Calculated properties

compound  symmetry  case  measured  functional  remark  result
Rh3Pb2S2  R-3m  -  -  DFT-r2SCAN  -  volume 19.0 Å³/atom
CaGdPt4 (100) surface  No. 216  -  -  DFT-r2SCAN  -  surface energy 1.39 J/m2
ScAlN2  No. 33  -  -  DD-r2SCANH  -  excess of the least direct gap over the band gap by DD-r2SCANH 0.03 eV
BaPd2GeAs  I4/mmm  -  -  DFT-r2SCAN  -  magnetic moment 0.00 μB/atom
InAsTe3  P21/m  neutral Te vacancy, Te-rich  -  r2SCAN+rVV10  -  formation energy 1.14 eV
CuZn8Ta15N32  No. 1  -  -  DFT-r2SCAN  -  formation energy -0.85 eV/atom
Ga4Al2O9  No. 12  -  -  DFT-r2SCAN  -  formation energy -2.49 eV/atom
rock-salt MgSe  -  pH: 7  -  a Pourbaix diagram (r2SCAN, with tabulated energies of ions and oxides)  -  driving force to decompose in water at pH 7 and 1.23 V 3.52 eV per atom; share of its atoms other than O and H that dissolve or leave as gas at pH 7 and 1.23 V 100 %; volume of the solids with oxygen that it turns into at pH 7 and 1.23 V, over its own 0.0
AgZnGaTe3 (51-2) surface  No. 8  -  -  r2SCAN+rVV10  -  surface energy 0.41 J/m2
chalcopyrite ZnSiAs2  -  -  smallest direct gap 2.12 eV (chalcopyrite, 300 K, A transition, pseudodirect material), band gap 1.7 eV  DFT-HSE06  -  calculated least direct gap 1.75 eV; calculated band gap with spin-orbit coupling 1.68 eV
CdZnS2  P-4m2  -  -  DFT-HSE06  -  magnetic moment 0.00 μB/atom
TiCd8Sn4Ge3P16  No. 82  -  -  r2SCANh  -  calculated band gap with spin-orbit coupling 1.70 eV; density 4.63 g/cm³; energy above competing phases 43 meV/atom
Ba8NiNb7O28  Cm  -  -  DFT-r2SCAN  the magnetic order is undecided  magnetic moment 0.11 μB/atom
Y4CN (0001) surface  No. 166  -  -  the study of adsorption in HSE06 (starting from r2SCAN's structures)  on one of two sides that nearly tie  adsorption energy of H by HSE06 -1.42 eV; adsorption energy of H less that of N by HSE06 1.09 eV
Pr3TaO4Br6  No. 176  -  -  DFT-HSE06  4f levels left out  calculated least direct gap 4.17 eV
CaZrV2O8  C2/c  -  -  DFT-HSE06  -  calculated least direct gap 4.24 eV
ZrTi2S (131) surface  No. 63  -  -  DFT-r2SCAN  -  work function 3.48 eV
Ba2Sb2S5  Pca21  -  -  r2SCAN+rVV10  -  shear modulus 15 GPa; Young's modulus 39 GPa
CuGeSiP3  No. 8  -  -  DFT (LDA)  -  bulk modulus 102 GPa
Pt2Mo-type MoNi2  Immm  -  -  DFT-PBEsol  -  bulk modulus 262 GPa
Ta5Ni (001) surface  No. 12  -  -  DFT-r2SCAN  on the Ta side of (001), next to Ta  barrier to splitting adsorbed CH4 in r2SCAN 0.59 eV; barrier to splitting gaseous CH4 in r2SCAN 0.436 eV; energy of CH4's fragments side by side in r2SCAN -1.16 eV; transition-state energy for splitting CH4 in r2SCAN 0.44 eV
KHgBr3  No. 15  -  -  r2SCAN+rVV10  -  volume 33.9 Å³/atom
K3SiTe3  No. 12  -  -  r2SCAN+rVV10  -  magnetic moment 0.00 μB/atom
Nb14S5  No. 62  -  volume 16.24 Å³/atom (diffraction)  DFT-r2SCAN  -  volume 16.4 Å³/atom
ScMoO4  No. 2  point defect V_Sc⁰, Sc-rich  -  DFT-r2SCAN  -  formation energy 7.08 eV
Th2Ru  No. 12  -  -  DFT-r2SCAN  -  magnetic moment 0.00 μB/atom
Y15RuO16(O2)8 (001) surface  No. 8  -  -  DFT-r2SCAN  may be polar  surface energy 0.92 J/m2
NiPdSi2 (110) surface  No. 26  -  -  the study of adsorption in HSE06 (starting from r2SCAN's structures)  -  adsorption energy of H by HSE06 -0.692 eV; adsorption energy of CO by HSE06 -0.77 eV; adsorption energy of H less that of CO by HSE06 0.07 eV
Be2Si2AsP3  No. 5  point defect Ni_i  -  r2SCAN, against HSE06's band edges  -  defect's donor level, below the conduction-band bottom 1.31 eV; defect's deepest level, from the nearer band edge 0.37 eV
trirutile CoTa2O6  -  -  -  r2SCAN+U  -  magnetic moment 0.00 μB/atom
InGaO3  No. 73  -  -  DFT-r2SCAN  -  bulk modulus 187 GPa
Hf15SnO32  No. 1  point defect V_O⁰  -  DFT-r2SCAN  -  change of the net moment by a vacancy 0.00 μB